Calculated properties

[RPBE] ordered CdS0.75Se0.25 [P3m1], Au on the Cd site (site 4 of 4), doped with 6.25% gold (remark: doubtful): total spin magnetic moment of the cell = 0.450 μB, maximum local spin moment = 0.118 μB
[SevenNet-0 (machine-learned potential)] CsMn2P2 [I4/mmm]: volume = 21.8 Å3/atom [lab value: volume = 23.87 Å³/atom (diffraction)]
[HSE06@PBE] Zn3SSe2 [P3m1], neutral S vacancy, 24 atoms/cell: theoretical widest DOS gap near the Fermi level EF = 1.745 eV, theoretical E_LUMO − E_HOMO = 1.745 eV
[DFT (PBEsol)] AlSb, (110) thin film, thickness ~13 Å, N replacing the outermost Sb atoms: mean nearest-neighbour distance = 2.332 Å, thickness d from the bottommost to the topmost atom = 8.972 Å, separation between a replacement atom and the closest atom in the rest of the thin film = 1.844 Å
[SevenNet-l3i5 (machine-learned potential)] Co3Cu2 [Immm]: volume = 11.2 Å3/atom
[DFT-LDA] ordered W0.75Mo0.25STe0.75Se0.25 [Pm]: electron effective mass m* = 0.54 m_e
[r2SCAN+D3(BJ)-ATM] WSeTe, As substituting for Se in a sheet, 1 in 12 (remark: doubtful: it includes the strain energy of another functional's geometry): substitution energy = 1.74 eV
[DFT (PBE)] ordered Sn0.5Ge1.5Pb [I-4m2], (100) facet, d_slab = 4.5 Å: surface energy γ = 0.44 J/m^2
[DFT (PBEsol)] RbZn4As3 [P4/mmm], neutral native As interstitial, pure-element reservoirs, 32-atom supercell (remark: doubtful: it includes the strain energy of another functional's geometry): formation enthalpy = 1.56 eV
[WC] ordered Hf0.5Zr0.5 [P-6m2]: D(E) averaged from about 0.2 eV below to about 0.2 eV above EF = 0.911 states/eV per atom, Fermi-surface average of vF = 3.034 10⁵ m/s
[DFT (PBE)] ordered Ga0.5Al0.5Ni [Fm-3m], neutral Al-on-Ni antisite defect, 32 atoms/cell: D(E) averaged from about 0.4 eV below to about 0.4 eV above EF = 0.393 states/eV per atom
[DFT-LDA] rock-salt TaC, neutral interstitial O, Ta-rich case, periodic cell with 32 atoms (remark: doubtful: it includes the strain energy of another functional's geometry): formation enthalpy = 1.33 eV
[WC] Sb2Se2Te [R-3m]: hole effective mass (harmonic mean over directions) = 0.239 m_e
[HSE06@PBE] PbO [P4/nmm]: theoretical band gap = 2.04 eV [lab value: band gap = 1.96 eV (α, direct)]
[DFT (PBEsol)] NiCu3 [Pmmm]: heat of formation = 0.01 eV per atom
[PBE+D3] ordered Ge1.5Si1.5N4 [R3], neutral native N interstitial, 28 atoms/cell: total spin magnetic moment of the cell = 1 μB, maximum local spin moment = 0.164 μB
[PBEsol+D3] In2AlPAs2 [P3m1]: theoretical direct gap Eg,dir = 0.394 eV
[DFT (PBEsol)] ordered Sn0.5Ge0.25Si0.25 [R3m], (11-20) facet, hydrogen-terminated film, 6.4 Å thick: film thickness t between the outermost non-hydrogen atom centers = 4.258 Å, minimum interatomic distance excluding H atoms = 2.579 Å
[DFT-LDA] Cs2MoTlF6 [Fm-3m], (110) surface, 6.8 Å film: net magnetic moment μ = 0.30 μB/atom
[DFT (PBEsol)] Ba2SrSi6 [P-3m1], (11-20) facet, d_slab = 8.0 Å: surface energy γ = 0.63 J/m^2
[AM05] Mg2Sn [P-62m], (10-10) facet, d_slab = 4.9 Å (remark: doubtful: the k-mesh, or the interpolation on it, may be too coarse): D(E) averaged from about 0.2 eV below to about 0.2 eV above EF = 0.306 states/eV per atom
[DFT (r2SCAN)] As [Cmce], sheet, 3 layers: workfunction = 4.31 eV [lab value: As (R-3m): work function = 3.75 eV (flagged relatively uncertain, photoemission)]
[DFT (r2SCAN)] CdIn6As4Sb3 [P1], distant dopant pair: pair association energy (negative favors association) = 0.086 eV
[DFT (PBE)] SrInAl2Sb [P3m1], Sn substituting for In, 25% Sn: D(E) averaged from about 0.4 eV below to about 0.4 eV above EF = 0.318 states/eV per atom